We ran AM05 on AlPtNiZn in I-4m2 and found that its computed band gap is 0.00 eV.
When Al4N3As in P3m1 (at 3 GPa) is calculated with HSE06 (remark: without LO-TO splitting), the highest-frequency Γ mode without LO–TO splitting is 845 cm⁻¹.
We ran r2SCAN on ordered Na₀.₅Li₀.₅NiO₂ in P-1 and found that its ρ_calc is 4.792 g/cm^3, its ⟨dNN⟩ is 1.948 angstrom, its length of lattice vector a is 2.972 angstrom, its b lattice parameter is 4.958 angstrom, its c is 5.201 angstrom and its average bond length from Na to its 6 closest atoms is 2.254 angstrom.
Experimentally, BaZnO2 (P3121) has a volume of 16.84 Å³/atom (diffraction). We ran PBEsol+D3(BJ) on barium zinc oxide (BaZnO₂) in P3₁21 and found that its atomic volume is 16.1 Å3/atom.
When anti-CdI2-type Ti2O in P-3m1 (+4.5% shear strain between [11-20] and [1-100]) is calculated with HSE12s, the DOS within ~0.2 eV of EF is 0.260 states/eV per atom, the mean magnitude of the group velocity on the Fermi surface is 5.046 10⁵ m/s, the strain energy Es is 10.41 meV atom⁻¹ and the σ_shear is 6.374 GPa.
In experiments on WO3 (P21/c), the band gap is 2.7 eV (indirect). When tungstia (WO₃) in P4/nmm is calculated with HSE06, the computed band gap is 1.76 eV.
We ran r2SCAN+D4 on SrZn₂O₃ in Immm and found that its directionally averaged hole effective mass (harmonic mean) is 1.036 m_0.
In the lab, GaAs (phase not stated) shows a band gap of 1.42 eV (crystalline material). We ran r2SCAN+D3(BJ) on gallium monoarsenide (GaAs) in P4₂/mnm and found that its computed band gap is 1.03 eV.
We ran PET-MAD-S 1.6 (machine-learned potential) on In₂Al₂NSb₃ in P3m1 and found that its atomic volume is 27.0 Å3/atom.
We ran LDA on HfPtS₄ in P-3m1 (biaxial ε∥ = -2%, (0001) plane) (remark: without LO-TO splitting) and found that its highest-frequency Γ mode without LO–TO splitting is 350 cm⁻¹.
We ran HSE03 on ordered In₀.₈Al₀.₂P in Imm2 and found that its directionally averaged hole effective mass (harmonic mean) is 0.238 m_0.
When LuScV₂O₈ in I-4m2 is calculated with LDA (VWN), the computed band gap is 2.75 eV.
When Ba₃SiO in Imma (at 6 GPa) is calculated with PBEsol, the atomic volume is 26.4 Å3/atom.
We ran PBEsol on WGe in P2₁3 (-1.5% uniaxial deformation along [111]) (remark: without LO-TO splitting) and found that its highest-frequency Γ mode without LO–TO splitting is 306 cm⁻¹.
Experimentally, MgSiN2 (Pna21) has a shear modulus of 113 GPa (powder) and a Young's modulus of 281 GPa (powder). We ran r2SCAN on chalcopyrite magnesium silicon nitride and found that its Voigt–Reuss–Hill shear modulus is 107.9 GPa, its E_Hill is 272.3 GPa, its elastic tensor component C11 is 329.8 GPa, its elastic tensor component C12 is 100.4 GPa and its elastic tensor component C13 is 163.2 GPa.
When half-Heusler TaFeSb (+2.4% (111) biaxial strain, out-of-plane dimension fixed) is calculated with HSE06, the computed Eg^dir is 2.337 eV.
When Sn₂BO₃Br in P321 is calculated with PET-OMAD-S (machine-learned potential), the elastic tensor component C44 is 16.24 GPa, the Hill-averaged Poisson ratio is 0.303, the longitudinal sound velocity vl (polycrystalline) is 3.548 km s⁻¹, the aggregate shear-wave velocity VS is 1.885 km s⁻¹ and the θD from the mean sound velocity is 235.2 K.
When BAl3N2As2 in Cm is calculated with HSE06, the computed band gap is 0.52 eV.
We ran PBEsol on ordered Hg₀.₂₅Mg₀.₂₅Zn₀.₅Se₀.₂₅Te₀.₇₅ in Pm and found that its B0 is 45 GPa.
We ran r2SCAN on MoVB₄ in Immm and found that its DOS within ~0.2 eV of EF is 0.415 states/eV per atom, its direction-averaged ωp is 6.286 eV and its bulk resistivity × MFP, directional mean is 7.160 10⁻¹⁶ Ω m².
When HfGe2SiO8 in I-4m2 is calculated with PBEsol (remark: without LO-TO splitting), the highest-frequency Γ mode without LO–TO splitting is 960 cm⁻¹.
We ran PET-OMat-S (machine-learned potential) on Rb2TeCl2Br4 in I4/m and found that its formation enthalpy is -1.29 eV per atom.
We ran PBEsol on Ru2NiPtO8 in Immm and found that its DOS within ~0.4 eV of EF is 0.564 states/eV per atom, its spin polarization around the Fermi energy is 16.18 %, its Voigt–Reuss–Hill shear modulus is 88.13 GPa, its E_Hill is 235.0 GPa, its largest local spin magnetic moment μ_spin is 1.037 Bohr magnetons and its Hill-averaged Poisson ratio is 0.333.
We ran MACE-MPA-0 (machine-learned potential) on Sr₂NiCuSb₂ in P-6m2 (biaxial ε∥ = +1.2%, (0001) plane) and found that its atomic volume is 26.3 Å3/atom.